With DFT (PBE), we obtain for orthorhombic MnAl6 (+0.75% biaxial strain in the (001) plane) a lattice parameter a of 7.582 Å, a unit-cell parameter b of 6.502 Å, a unit-cell edge length c of 8.798 Å, a density of 3.320 g/cm3, a mean nearest-neighbor separation of 2.509 Å and a shortest Al–neighbor distance in the first coordination shell of 2.438 Å. When MnAl6 (Cmcm) is measured, a = 7.552, b = 6.498, c = 8.87 Å (on the paper's own axes). When unstrained MnAl6 (Cmcm) is measured, the density is 3.27 g/cm³ (single crystal, contains slight Zn, Zn0.03Mn0.96Al6).
Calculations on rutile HfO2 with CHGNet 0.3.0 (machine-learned potential) yield an incompressibility of 216 GPa. As measured, HfO2 (PbCl2 type, Pnma) has a bulk modulus of 340 GPa.
With DFT-LDA, we obtain for a nanosheet of PbZrSe2Te (remark: doubtful) an E_vac − E_VBM of 6.1 eV.
Calculations on VZr4Ti3Si8 (Pm) with DFT (PBE) yield a density of 5.024 g/cm3, a mean nearest-neighbor separation of 2.537 Å, a lattice parameter a of 6.762 Å, a unit-cell parameter b of 3.727 Å, a unit-cell edge length c of 10.28 Å and a lattice parameter β (conventional cell) of 90.26 deg.
With PW91, we obtain for Fe (Fm-3m) (remark: doubtful) an incompressibility of 296 GPa. As measured, Fe (bcc, Im-3m) has a bulk modulus of 160 GPa.
With r2SCAN meta-GGA, we obtain for Mg3SeTe2 (Imm2) (+2.25% biaxial strain in the (010) plane) a strain-induced change in total energy of 6.787 meV atom⁻¹ and an avg. in-plane stress (+ = tension) of 1.566 GPa.
Calculations on a nanosheet of P with DFT (PBEsol) (remark: without LO-TO splitting) yield a highest-frequency Γ mode without LO–TO splitting of 543 cm⁻¹.
With DFT (PBEsol), we obtain for Mo2CoNiSi2 (R-3m) (-0.75% uniaxial strain along [11-20]) an atomic volume of 14 Å³ per atom.